Within HISS, rhombohedral ZrIn3Y3Te8 (R-3m, #166) is found to have a computed maximum bandgap in the neighbourhood of the Fermi energy of 0.268 eV and a computed E_gap (HOMO-LUMO) of 0.268 eV. trigonal Cu2ScYO4 (P-3m1, #164) was studied in LDA, where its computed maximum bandgap in the neighbourhood of the Fermi energy equals 2.561 eV and its computed E_gap (HOMO-LUMO) equals 2.561 eV. Within HSE06, orthorhombic VYO3 (Pnma, #62) is found to have a computed maximum bandgap in the neighbourhood of the Fermi energy of 2.372 eV, a computed E_gap (HOMO-LUMO) of 2.372 eV and a largest atomic spin magnetic moment of 1.634 μB. Measurements on VYO3 (Pnma) find a band gap of 1.5 eV (orthorhombic perovskite, G-type spin and C-type orbital order, single crystal, 10 K, reflectivity with Kramers-Kronig analysis) and an ordered moment of 1.72 μB (for V, at 10 K, by neutron diffraction, on a single crystal). Within revPBE0, Mg2CdZn2O5 (C2) is found to have a computed maximum bandgap in the neighbourhood of the Fermi energy of 3.695 eV and a computed E_gap (HOMO-LUMO) of 3.695 eV. A neutral vacancy on the arsenic sublattice (V_As) in orthorhombic Al2AsSb (Pmc2_1, #26) (64-atom simulation cell) was studied in PBEsol, where its computed maximum bandgap in the neighbourhood of the Fermi energy equals 0.355 eV and its computed E_gap (HOMO-LUMO) equals 0.000 eV. Within HSE06, germanium substituting for phosphorus (Ge_P) in monoclinic RuSrP2O8 (C2/m, #12) (sublattice concentration 1/6) (remark: doubtful) is found to have a computed maximum bandgap in the neighbourhood of the Fermi energy of 0.774 eV. Within HSE06, orthorhombic ZnCu2SiS2Se2 (Fmm2, #42) is found to have a computed maximum bandgap in the neighbourhood of the Fermi energy of 2.018 eV and a computed E_gap (HOMO-LUMO) of 2.018 eV. Cadmium substituting for lead (Cd_Pb) (site 1 of 4) in monoclinic Sn3Pb4S6Se (Cm, #8) (sublattice concentration 1/12) was studied in HSEsol+SOC, where its computed maximum bandgap in the neighbourhood of the Fermi energy equals 0.212 eV and its computed E_gap (HOMO-LUMO) equals 0.212 eV. Within r2SCAN0, gallium substituting for indium (Ga_In) (site 4 of 6) in monoclinic In3PAs2 (Pm, #6) (sublattice concentration 1/12) is found to have a computed maximum bandgap in the neighbourhood of the Fermi energy of 1.664 eV and a computed E_gap (HOMO-LUMO) of 1.664 eV. When undoped In3PAs2 (alloy, F-43m) is measured, the band gap is 0.7 eV (0 K, transmission edge and photoluminescence). Magnesium substituting for indium (Mg_In) in trigonal GaInCaF6 (P312, #149) (16.7% Mg doping) was studied in HSE06, where its computed maximum bandgap in the neighbourhood of the Fermi energy equals 4.122 eV and its computed E_gap (HOMO-LUMO) equals 0.000 eV. Silicon substituting for boron (Si_B) in tetragonal GaBP2 (P-4m2, #115) (25% Si doping) was studied in MS2, where its computed maximum bandgap in the neighbourhood of the Fermi energy equals 1.111 eV and its computed E_gap (HOMO-LUMO) equals 0.000 eV. monoclinic AlInMg3N4 (Cc, #9) was studied in LDA, where its computed maximum bandgap in the neighbourhood of the Fermi energy equals 1.262 eV and its computed E_gap (HOMO-LUMO) equals 1.262 eV. trigonal Y2CN2O2 (P-3m1, #164) was studied in vdW-DF-C09, where its computed maximum bandgap in the neighbourhood of the Fermi energy equals 3.969 eV and its computed E_gap (HOMO-LUMO) equals 3.969 eV. Phosphorus substituting for oxygen (P_O) (site 1 of 2) in rhombohedral MoO2 (R3m, #160) (sublattice concentration 1/24) was studied in HSE06+D3(BJ), where its computed maximum bandgap in the neighbourhood of the Fermi energy equals 0.784 eV and its computed E_gap (HOMO-LUMO) equals 0.000 eV. Within HISS, aluminum substituting for platinum (Al_Pt) (next to 6 S) in a sheet of Pt3SeS5 (sublattice concentration 1/9) is found to have a computed maximum bandgap in the neighbourhood of the Fermi energy of 1.851 eV, a computed E_gap (HOMO-LUMO) of 0.835 eV, a M_tot per cell of 1 μB and a largest atomic spin magnetic moment of 0.452 μB. monoclinic Cu5Si10GeP14 (Cm, #8) was studied in HSE06, where its computed maximum bandgap in the neighbourhood of the Fermi energy equals 0.517 eV and its computed E_gap (HOMO-LUMO) equals 0.000 eV. trigonal PbSrTeO6 (P312, #149) was studied in SCAN+rVV10, where its computed maximum bandgap in the neighbourhood of the Fermi energy equals 2.306 eV and its computed E_gap (HOMO-LUMO) equals 2.306 eV. Gd5Se2O10Br3 (C2/m) was studied in HISS, where its computed maximum bandgap in the neighbourhood of the Fermi energy equals 5.505 eV, its computed E_gap (HOMO-LUMO) equals 5.505 eV and its largest atomic spin magnetic moment equals 6.937 μB. monoclinic CaSeO3 (P2_1/c, #14) was studied in LDA, where its computed maximum bandgap in the neighbourhood of the Fermi energy equals 4.344 eV and its computed E_gap (HOMO-LUMO) equals 4.344 eV. monoclinic MgLiCsS2 (C2/m, #12) was studied in vdW-DF2, where its computed maximum bandgap in the neighbourhood of the Fermi energy equals 3.132 eV and its computed E_gap (HOMO-LUMO) equals 3.132 eV. Within HSE06, zirconium substituting for bismuth (Zr_Bi) in orthorhombic GaBiO3 (Pcca, #54) (sublattice concentration 1/8) is found to have a computed maximum bandgap in the neighbourhood of the Fermi energy of 1.679 eV, a computed E_gap (HOMO-LUMO) of 0.978 eV, a M_tot per cell of 1 μB and a largest atomic spin magnetic moment of 0.119 μB. Within r2SCANh, a neutral Sr vacancy in SrAgCrSe3 (P21/m) (24-atom cell) (remark: doubtful: the moment doesn't fit the electron count, so bands are partly filled on this k-mesh) is found to have a computed maximum bandgap in the neighbourhood of the Fermi energy of 0.627 eV, a computed E_gap (HOMO-LUMO) of 0.000 eV, a M_tot per cell of 10.5 μB and a largest atomic spin magnetic moment of 3.320 μB. orthorhombic AgHS (Aem2, #39) was studied in r2SCANh, where its computed maximum bandgap in the neighbourhood of the Fermi energy equals 2.772 eV and its computed E_gap (HOMO-LUMO) equals 2.772 eV. Within HSE06, tellurium substituting for iodine (Te_I) (site 2 of 2) in orthorhombic SnInI3 (Cmcm, #63) (sublattice concentration 1/18) (remark: doubtful: a missing or small moment may come from starting with too little spin, or none) is found to have a computed maximum bandgap in the neighbourhood of the Fermi energy of 1.735 eV and a computed E_gap (HOMO-LUMO) of 0.000 eV.